PBEsol gives PtSeS [P21/c] a cell volume per atom of 21.6 Å³/atom.

SevenNet-0 (machine-learned potential) predicts that Ca2Pd2In [C2/c] has a cell volume per atom of 23.6 Å³/atom.

PET-OMat-S (machine-learned potential) gives Hf4AuZn [C2/m] a cell volume per atom of 20.2 Å³/atom.

PBE+D3(BJ) predicts that BiSb3SeSTe4 [Cm] has a cell volume per atom of 29.7 Å³/atom.

PET-OMAD-S (machine-learned potential) predicts that Cu2ZrWO6 [R-3] has a cell volume per atom of 11.1 Å³/atom.

PET-OMat-S (machine-learned potential) gives SnSi2Ge3 [Imm2] a cell volume per atom of 24.3 Å³/atom.

Experiment gives InS (Pnnm) a volume of 23.29 Å³/atom (diffraction). PET-MAD-S 1.6+D3(BJ) (machine-learned potential) predicts that InS [R3m] has a cell volume per atom of 26.2 Å³/atom.

PBE predicts that CuPt-ordered InGaAs2 [R3m] has a cell volume per atom of 27.0 Å³/atom.

PET-MAD-S 1.6+D3(BJ) (machine-learned potential) gives Sn3S2Se4 [R3] a cell volume per atom of 25.0 Å³/atom.

As measured, Te (P3121) has a volume of 33.94 Å³/atom (diffraction). LDA predicts that Te [C2] has a cell volume per atom of 32.1 Å³/atom.

Experimentally, CaFe2P2 (I4/mmm) has a volume of 14.84 Å³/atom (diffraction). MACE-MPA-0 (machine-learned potential) gives CaFe2P2 [I4/mmm] a cell volume per atom of 14.8 Å³/atom.

Measurements on CdSb (Pbca) find a volume of 28.46 Å³/atom (diffraction). PBE gives CdSb [Pbca] a cell volume per atom of 30.2 Å³/atom.

PET-MAD-S 1.6 (machine-learned potential) gives TaW3 [Fm-3m] a cell volume per atom of 16.4 Å³/atom.

MACE-MPA-0 (machine-learned potential) predicts that Li2SO [P63mc] has a cell volume per atom of 12.6 Å³/atom.

PBEsol gives MoP4 [C2/c] a cell volume per atom of 15.9 Å³/atom.

PET-OMat-S+D3(BJ) (machine-learned potential) predicts that Mg2SSe [P-4m2] has a cell volume per atom of 24.0 Å³/atom.